tetradymite (Bi2STe2) (R-3m): theory against experiment

Lattice constant c: expt.: 29.589 Å (tetradymite) | calculated: r2SCAN+rVV10 30.43 Å; rVV10 30.3 Å; r2SCAN+D3(BJ) 30.44 Å; HSE06+D3 30.3 Å
Band gap: expt.: 0.22 eV (polycrystal, from the Seebeck coefficient against temperature) | calculated: M06-HF 5.22 eV; GGA-PBEsol 0.26 eV; BEEF-vdW 0.58 eV; GW (G₀W₀@HSE06) 0.81 eV; HSE 0.78 eV; r2SCAN+rVV10+SOC 0.28 eV; G₀W₀@r2SCAN 0.69 eV; r2SCAN+D4 0.68 eV; GW (G₀W₀@r2SCAN) 0.73 eV; r²SCAN 0.58 eV; vdW-DF3-opt2 0.18 eV; TM 0.43 eV; QSGW with the vertex 0.68 eV; DFT-LDA 0.23 eV
Volume: expt.: 32.29 Å³/atom (diffraction); 32.48 Å³/atom (diffraction) | calculated: r2SCAN+D4 32.26 Å³/atom; rev-vdW-DF2 31.83 Å³/atom; DFT-LDA 30.15 Å³/atom; HSE06+D3 31.44 Å³/atom; HSE06+D3(BJ) 29.53 Å³/atom; vdW-DF-cx 30.97 Å³/atom; vdW-DF-C09 30.74 Å³/atom; PBEsol+D3(BJ) 29.49 Å³/atom; PBE+D3(BJ) 30.45 Å³/atom; PET-MAD-S 1.6+D3(BJ) (machine-learned potential) 31.31 Å³/atom; BEEF-vdW 34.17 Å³/atom; r2SCAN+rVV10 31.93 Å³/atom; MACE-MPA-0+D3(BJ) (machine-learned potential) 30.93 Å³/atom; rVV10 32.79 Å³/atom
Lattice constant a: expt.: 4.238 Å (tetradymite) | calculated: r2SCAN+D3(BJ) 4.255 Å; HSE06+D3 4.236 Å; r2SCAN+rVV10 4.257 Å; rVV10 4.336 Å
Density: expt.: 7.4 g/cm³ (tetradymite); 7.581 g/cm³ (tetradymite, natural mineral); 7.3 g/cm³ (tetradymite, natural mineral); 7.5 g/cm³ (tetradymite, natural mineral) | calculated: rev-vdW-DF2 7.36 g/cm³; optB86b-vdW 7.39 g/cm³; r2SCAN+rVV10 7.34 g/cm³; vdW-DF3-opt2 7.42 g/cm³; HSE06+D3 7.45 g/cm³; vdW-DF-cx 7.56 g/cm³; r2SCAN+D4 7.26 g/cm³; r2SCAN+D3 7.34 g/cm³; r2SCAN+D3(BJ) 7.366 g/cm³